First-principles data

Q: What does hybrid DFT (HSE06) give for CoIrNb₂ [P4/mmm]?
A: The volume is 15 Å³/atom.

As measured, CuS (P63/mmc) has a volume of 16.96 Å³/atom (295 K, diffraction).
Q: What does OFR2 give for copper(II) sulfide [P6₃mc]?
A: The volume is 17 Å³/atom.

Q: What does DFT (r2SCAN) give for AsB₂P [P4̄m2]?
A: The volume is 13 Å³/atom.

Task: estimate the DFT (r2SCAN) result for NbW₂ [Fd3̄m].
Answer: volume 17 Å³/atom

In the lab, TiZn3 (Pm-3m) shows a volume of 15.20 Å³/atom (diffraction).
Q: What does MACE-MPA-0 (machine-learned potential) give for TiZn3 [P63/mmc]?
A: The volume is 15 Å³/atom.

Q: What does DFT (PBEsol) give for As₂CaMg₂O₈ [P3̄]?
A: The volume is 15 Å³/atom.

In the lab, InBr3 (C2/m) shows a volume of 30.33 Å³/atom (diffraction).
Q: What does rVV10 give for InBr3 [C2/m]?
A: The volume is 32 Å³/atom.

Task: estimate the r2SCAN+SOC result for BaCuGaPd [R3m] (-1.5% isotropic strain within the (0001) plane).
Answer: volume 23 Å³/atom

Task: estimate the r2SCAN+SOC result for MoNb₃Ru₂ [Cmmm].
Answer: volume 16 Å³/atom

Q: What does DFT (PBEsol) give for InAl3As2Sb2 [R3m]?
A: The volume is 27 Å³/atom.

Task: estimate the HSE12 result for Ni₂O₅S₇Ta₄ [Amm2] (remark: doubtful).
Answer: volume 19 Å³/atom

As measured, Au2Nb3 (I4/mmm) has a volume of 17.34 Å³/atom (diffraction).
Q: What does OFR2 give for Au₂Nb₃ [I4/mmm]?
A: The volume is 17 Å³/atom.

Task: estimate the DFT (r2SCAN) result for Cu₂Ga₆Ti₃Zn [C2/m].
Answer: volume 14 Å³/atom

Task: estimate the PET-OMat-S (machine-learned potential) result for Ga₂N₄PbZn [Pmm2].
Answer: volume 13 Å³/atom

Q: What does DFT (PBEsol) give for P₂ScTa [P4/mmm]?
A: The volume is 16 Å³/atom.

Q: What does PET-OMAD-S+D3(BJ) (machine-learned potential) give for Al4Se3S3 [Cm] (-0.5% uniaxial strain along [001])?
A: The volume is 20 Å³/atom.

Q: What does PET-OMAD-S (machine-learned potential) give for AsGa₃PSb [Cm]?
A: The volume is 23 Å³/atom.

Task: estimate the r2SCAN+SOC result for GeRh₃Y₂ [R3̄m].
Answer: volume 18 Å³/atom

Q: What does HISS give for V₄WZr [F4̄3m] (at 6 GPa)?
A: The volume is 14 Å³/atom.

Q: What does r2SCAN+rVV10 give for S₇SeSn₃Zr [P3m1]?
A: The volume is 23 Å³/atom.

Q: What does optB88-vdW give for I₆MgPb₂ [C2/m] (+3% uniaxial deformation along [010])?
A: The volume is 42 Å³/atom.

Task: estimate the vdW-DF result for PdTiZn₂ [F4̄3m].
Answer: volume 15 Å³/atom

Q: What does DFT (r2SCAN) give for Sn7Pb [P-43m]?
A: The volume is 36 Å³/atom.

Q: What does DFT (PBEsol) give for Ge₃Sn [R3̄m] (+1% uniaxial deformation along [112̄0])?
A: The volume is 26 Å³/atom.